Simulation summary

Q: What does r2SCAN+rVV10 give for cubic Cd₁₂Zn₃SiSe₁₆ (space group #217)?
A: The volume is 27.2 Å³/atom.

Q: What does r2SCAN+rVV10 give for monoclinic BaTi(AsO₄)₂ (space group #12)?
A: The volume is 14.4 Å³/atom.

As measured, Zr2Fe (I4/mcm) has a volume of 19.01 Å³/atom (diffraction).
Task: estimate the GGA-PBEsol result for Zr2Fe (space group I4/mcm).
Answer: volume 17.9 Å³/atom

Task: estimate the r2SCAN+U+rVV10 result for triclinic Ba₁₆BeMn₇I₄₈ (space group #2).
Answer: volume 39.7 Å³/atom

Experiment gives Co2Si (Pnma) a volume of 10.89 Å³/atom (diffraction).
Q: What does r²SCAN give for orthorhombic dicobalt silicide (space group #38)?
A: The volume is 10.7 Å³/atom.

Q: What does GGA-PBEsol give for triclinic CuAl₇Ti₈N₁₆ (space group #2)?
A: The volume is 8.9 Å³/atom.

Task: estimate the HSEsol result for Hg16Be16Te31Se (space group C2).
Answer: volume 26.9 Å³/atom

Q: What does r²SCAN give for orthorhombic CaB₂C₆ (space group #63)?
A: The volume is 11.4 Å³/atom.